Formula & Space group & System & measured & Theory & Remark & Result \\
\hline
CdPb₃SSe₃ & Immm, orthorhombic & Imm2 order with 42% unlike pairs & - & M06 & - & median energy of the optical transitions 3.931 eV \\
Sn₂MnTe₄ & C2/m, monoclinic & spins parallel & - & HSE06 & - & largest spin moment on one atom 4.204 μB \\
Mg2Zn3S5 & Imm2 & +1% uniaxial strain along [010] & - & HSE06 & - & lattice constant a 3.895 Å; lattice constant b 19.75 Å; lattice constant c 5.473 Å; density 3.195 g/cm³; mean distance to the nearest neighbour 2.372 Å; shortest distance from S to its first shell of neighbours 2.356 Å \\
Y3ScIn4 & Im-3m & - & - & PBEsol & - & calculated band gap 0.00 eV \\
Ni₅Cu₂Al₇ & Cmmm, orthorhombic & - & - & PBEsol & - & volume 12.0 Å³ per atom \\
Ag₂ScTlS₄ & I4̄, tetragonal & - & - & OFR2 & - & calculated band gap 0.91 eV \\
ordered Ge₁.₂₅Si₁.₇₅C & Pm, monoclinic & at 20 GPa & - & rev-vdW-DF2 & - & density of states within about 0.4 eV of the Fermi level 0.114 states/eV per atom \\
ilmenite-type ZnSnO3 & R-3 & -3% uniaxial strain along [0001], other dimensions held & unstrained ZnSnO3 (R-3): band gap 3.7 eV (powder, optical absorption) & HSE06 & - & calculated band gap 3.48 eV \\
Mg₂SnO₄ (magnesium orthostannate) & C2/m, monoclinic & +1.5% uniaxial strain along [100], other dimensions held & - & LDA & - & mean electron effective mass 0.29 electron masses \\
Pd6Te5S & R32 & - & - & HSE06 & - & calculated band gap 0.00 eV \\
CoPt2Cu2 & P-3m1 & -1.2% uniaxial strain along [0001] & - & PBEsol & - & density of states within about 0.2 eV of the Fermi level 0.799 states/eV per atom; spin polarisation near the Fermi level -53.33 %; largest spin moment on one atom 1.825 μB; orbital moment of the most magnetic element 0.104 μB; energy relative to the unstrained cell 1.710 meV/atom; uniaxial stress, positive in tension -3.533 GPa \\
In3Sn5 & Pmmm & - & - & r2SCAN & - & formation energy 0.14 eV per atom \\
NbCu₈ & I4/mmm, tetragonal & on the lattice of NbRh8 & - & r2SCAN & - & mean distance to the nearest neighbour 2.681 Å; mean distance from the Cu site to its 12 nearest neighbours 2.712 Å \\
CSe₂ (carbon diselenide) & P3̄m1, trigonal & - & - & rVV10 & - & density of states within about 0.4 eV of the Fermi level 0.628 states/eV per atom; energy relative to the Pbcn structure 716.5 meV/atom \\
Ag₂SbScSe₄ & Ama2, orthorhombic & on the lattice of Ag2SbGaSe4 & - & HSE06 & - & calculated band gap 0.58 eV \\
Cs₂NaNbOF₅ & I4mm, tetragonal & - & - & SevenNet-0 (machine-learned potential) & - & bulk modulus 37 GPa \\
FeRhPt & I4mm, tetragonal & +1.2% shear strain between [001] and [100] & - & MS-B86bl & not the ground state & calculated band gap 0.00 eV \\
VCrPt6 & P4/mmm & -0.75% biaxial strain in the (001) plane & - & BEEF-vdW & - & volume 15.1 Å³ per atom \\
TaPtSe₃Te & Cm, monoclinic & - & - & MS-B86bl & doubtful: it includes the strain energy of another functional's geometry & formation energy -0.41 eV per atom \\
C10H12N2O4 & P-1 & - & - & r2SCAN+D4 & - & calculated band gap 4.44 eV \\
C2N2O3 & Pnma & - & - & rVV10 & - & volume 13.7 Å³ per atom \\
Pt (platinum) & R3̄m, rhombohedral & - & Pt (fcc, Fm-3m): bulk modulus 278.3 GPa & rev-vdW-DF2 & - & bulk modulus 259 GPa \\
Ta₃CrAl₂C₂ & P3m1, trigonal & +2% biaxial strain in the (0001) plane & - & SOGGA & - & density of states within about 0.2 eV of the Fermi level 0.439 states/eV per atom; energy relative to the unstrained cell 11.98 meV/atom; mean in-plane stress, positive in tension 6.758 GPa \\
In2AlN2As & P3m1 & +2% biaxial strain in the (0001) plane, other dimensions held & - & r2SCAN & - & mean in-plane stress, positive in tension 4.316 GPa \\
Hf₄Zn₂In₅ & P2/m, monoclinic & - & - & HSE06 & - & calculated band gap 0.00 eV \\
Nb4Mn4Ni4Tl3Ga & P-43m & - & - & PBEsol+SOC & not the ground state & calculated band gap 0.00 eV \\
SrSn₂NiF₈ & P2/m, monoclinic & - & - & r2SCAN & - & largest spin moment on one atom 1.750 μB \\
La₃Rh₂CdGa₂ & Amm2, orthorhombic & - & - & PBEsol & - & density of states within about 0.2 eV of the Fermi level 0.795 states/eV per atom; shear modulus (Hill average) 20.17 GPa; Young's modulus (Hill average) 55.34 GPa; Poisson's ratio (Hill average) 0.372; longitudinal speed of sound in a polycrystal 3.543 km/s; transverse speed of sound in a polycrystal 1.601 km/s \\
Mg3Zn3P4 & P-43m & - & - & r2SCAN+rVV10 & doubtful: it includes the strain energy of another functional's geometry & formation energy -0.36 eV per atom \\
ordered CuGa₂S₃I₀.₅Br₀.₅ & P1, triclinic & - & - & r2SCAN & - & volume 22.1 Å³ per atom \\
SnSO3 & P21/m & - & - & HSE06@PBE & - & calculated smallest direct gap 3.928 eV \\
C₆H₆GaIO₂ & P1̄, triclinic & - & - & HSE06+D3 & - & calculated band gap 4.31 eV \\